Computed values

| formula | symmetry | system | theory | remark | result | lab value |
|---|---|---|---|---|---|---|
| MnCrVTi (110) surface | P4mm, tetragonal | 4.1 Å thick film | r2SCAN | doubtful: the cells may be in different spin or electronic states, so their differences needn't come from the stated change | WF 4.31 eV | - |
| HgCdMg2Se4 (11-20) surface | P3m1, trigonal | 4.3 Å thick film | r2SCAN | - | valence band maximum below the vacuum level 6.18 eV | - |
| Ag11Sr3 | C2/m, monoclinic | La on the Sr site (16-fold site), substitution level 1/6 | PBEsol | - | cell length a 14.43 Å; lattice constant b 9.717 Å; c-axis length 4.593 Å; avg. dopant–NN distance (16 neighbors) 3.366 Å; volumetric strain based on volume per atom -0.394 % | - |
| La6NSe3S2 (010) surface | C2/m, monoclinic | 12.3 Å thick film | BEEF-vdW | doubtful: it includes the strain energy of another functional's geometry | surface energy 0.90 J/m² | - |
| Ca2MnNi4Ge3 | C222 | Sr substituting for Ca, 1 in 6 | r2SCAN | not the ground state | DOS near EF (about ±0.4 eV) 0.622 states/eV per atom; spin polarization ratio near the Fermi energy 0.75 %; total magnetic moment per cell 12.07 Bohr magnetons; largest local spin magnetic moment μ_spin 3.902 Bohr magnetons | - |
| Co4NbSc | F-43m, cubic | neutral Sc monovacancy, 24-atom supercell, referenced to the pure elements | LDA | doubtful: it includes the strain energy of another functional's geometry | E_f 2.96 eV | - |
| CuAuK4As2 | C2/m, monoclinic | neutral Cu interstitial, simulation box of 32 atoms | LDA | - | calculated largest Eg near the Fermi energy 0.655 eV; calculated occupied-unoccupied gap 0.000 eV | - |
| RuNb2 (10-10) surface | P-3m1, trigonal | 11.7 Å thick film | HSE06 | - | WF 3.80 eV | - |
| HgCd4Te5 (010) surface | Cm, monoclinic | 4.6 Å thick film | r2SCAN | - | calculated electronic band gap 2.15 eV | bulk HgCd4Te5 (alloy, F-43m): band gap 1.05 eV (300 K, optical transmission) |
| orthorhombic V2O5 | Pmmn, orthorhombic | Mg on the vanadium site, x_Mg = 25% | HSE06 | doubtful: the cells may differ in a second way, such as a distortion that only some of them made, so their differences needn't come from the stated change | calculated largest Eg near the Fermi energy 2.091 eV; calculated occupied-unoccupied gap 2.091 eV; total magnetic moment per cell 1 Bohr magnetons; largest local spin magnetic moment μ_spin 0.356 Bohr magnetons | undoped V2O5 (Pmmn): band gap 2.34 eV |
| Pd8NbTi2 (001) surface | C2/m, monoclinic | 12.0 Å thick film | HSE06 | - | WF 4.04 eV | - |
| GaIrBaO6 | P312, trigonal | neutral O monovacancy, 27-atom supercell, referenced to the pure elements | HSE06 | doubtful: it includes the strain energy of another functional's geometry | E_f 0.22 eV | - |
| Ti2HfTe6 | P-31m, trigonal | - | HSE06+D3(BJ) | - | calculated electronic band gap 0.00 eV | - |
| RhBa6Sb2 | P31m, trigonal | neutral Ba monovacancy (11-fold site), simulation box of 27 atoms | HSE06 | doubtful: a label or description may not fit the structure that was computed | DOS near EF (about ±0.4 eV) 0.601 states/eV per atom | - |
| Cu2AgCa2 (100) surface | C2/c, monoclinic | 14.2 Å thick film | HISS | - | calculated electronic band gap 0.00 eV | - |
| Ir4MnCa2P3 | P-4m2, tetragonal | - | PET-OMat-S (machine-learned potential) | not the ground state | polycrystalline shear modulus in the Voigt-Reuss-Hill approximation 64.73 GPa; Young's modulus (Voigt–Reuss–Hill average) 169.4 GPa; single-crystal elastic constant C11 226.3 GPa; single-crystal elastic constant C12 130.6 GPa; single-crystal elastic constant C13 104.2 GPa; single-crystal elastic constant C33 204.6 GPa | - |
| AlNiCoNb | F-43m, cubic | - | HSE06 | - | calculated electronic band gap 0.00 eV | - |
| AlGa2In3N6 | P2, monoclinic | - | HSE06 | - | calculated largest Eg near the Fermi energy 1.856 eV; calculated occupied-unoccupied gap 1.856 eV | - |
| Mn2FePdNi2 | P4mm | (110) surface, 5.8 Å film | r2SCAN+rVV10 | doubtful: it includes the strain energy of another functional's geometry | surface energy 2.18 J/m² | - |
| P2S3 | Pmn21, orthorhombic | two-dimensional crystal, 2L | r2SCAN+D3(BJ) | - | calculated electronic band gap 2.61 eV | - |
| AlInAsSb | Pm, monoclinic | Se on the Sb site (next to 1 Al and 3 In), substitution level 1/6 | PET-OMat-S (machine-learned potential) | - | substitution energy E_sub -0.87 eV | - |
| Ag5Cu2Au | Pmm2 | - | MACE-MPA-0 (machine-learned potential) | - | polycrystalline shear modulus in the Voigt-Reuss-Hill approximation 28.28 GPa; Young's modulus (Voigt–Reuss–Hill average) 77.12 GPa; max. Γ phonon freq. (computed cell) 179.1 1/cm; excess enthalpy over a mechanical mixture of Pmm2 Ag5Cu3 and Pmm2 Ag5Au3 -12.19 meV/atom; ν_VRH 0.364; polycrystalline P-wave velocity 3.488 km s⁻¹ | - |
| NiCuPd4Co2Fe8 | I4/mmm, tetragonal | - | N12 | - | DOS near EF (about ±0.4 eV) 0.969 states/eV per atom; spin polarization ratio near the Fermi energy -47.29 %; largest local spin magnetic moment μ_spin 2.610 Bohr magnetons | - |
| RbLiSiF6 | P312 | - | r2SCAN+D4 | - | calculated largest Eg near the Fermi energy 8.036 eV; calculated occupied-unoccupied gap 8.036 eV | - |